Computed values

## Ti6CN5 (P2/m), +1.5% uniaxial strain along [010]
GGA-PBEsol results
remark: doubtful: the average over energy may be far from the value at the Fermi level itself, and can even change the other way
density of states N(E) averaged over approximately EF ± 0.4 eV: 0.383 states/eV per atom

## TlF (F-43m)
GGA-PBE results
average electron effective mass: 0.57 m₀

## InAg7O4 (R-3m)
r2SCAN meta-GGA results
hole effective mass (harmonic mean over directions): 0.359 m₀

## SbPN2Cl4 (Cm), on the lattice of BiPN2Cl4
PBE+D3(BJ) results
mean NN distance: 1.929 Å
average of the 2 shortest interatomic distances from the Sb site: 1.947 Å

## ordered Sc0.8In0.2N (R-3m), -3% biaxial strain in the (0001) plane, other dimensions held
GGA-PBE results
remark: doubtful
energy difference ΔE with respect to the unstrained lattice: 35.67 meV per atom

## P-AuBr, -2.4% biaxial strain in the (001) plane
PBE+D3 results
energy difference ΔE with respect to the unstrained lattice: 4.399 meV per atom
avg. in-plane stress (+ = tension): -1.271 GPa

## L10 PtZn (P4/mmm), +1% biaxial strain in the (001) plane, other dimensions held
GGA-PBE results
density of states N(E) averaged over approximately EF ± 0.2 eV: 0.219 states/eV per atom
average Fermi velocity: 11.02 10⁵ m/s
energy difference ΔE with respect to the unstrained lattice: 2.768 meV per atom
avg. in-plane stress (+ = tension): 3.608 GPa

## Co9Cu5 (P3m1)
MEAM (force field) results
average volume per atom: 11.4 Å^3/atom

## NiSi2 (Fm-3m)
GGA-PBE results
wavenumber of the lowest-lying optical phonon at the Brillouin zone centre (negative if imaginary): 296.7 cm-1

## α-alane (AlH3), +2% uniaxial strain along [0001]
GW (G0W0 from PBE) results
calculated minimum vertical band gap: 4.176 eV
lab value: unstrained AlH3 (R-3c): optical gap 3.72 eV (powder, UV-vis diffuse reflectance absorption edge)

## ReSeTe (P-3m1)
GGA-PBE results
remark: doubtful: it includes the strain energy of another functional's geometry
formation energy from the elements: 0.18 eV atom⁻¹

## BaCaTiO4 (I4mm), +0.8% biaxial strain in the (100) plane
rigid-ion Morse (force field) results
average volume per atom: 14.1 Å^3/atom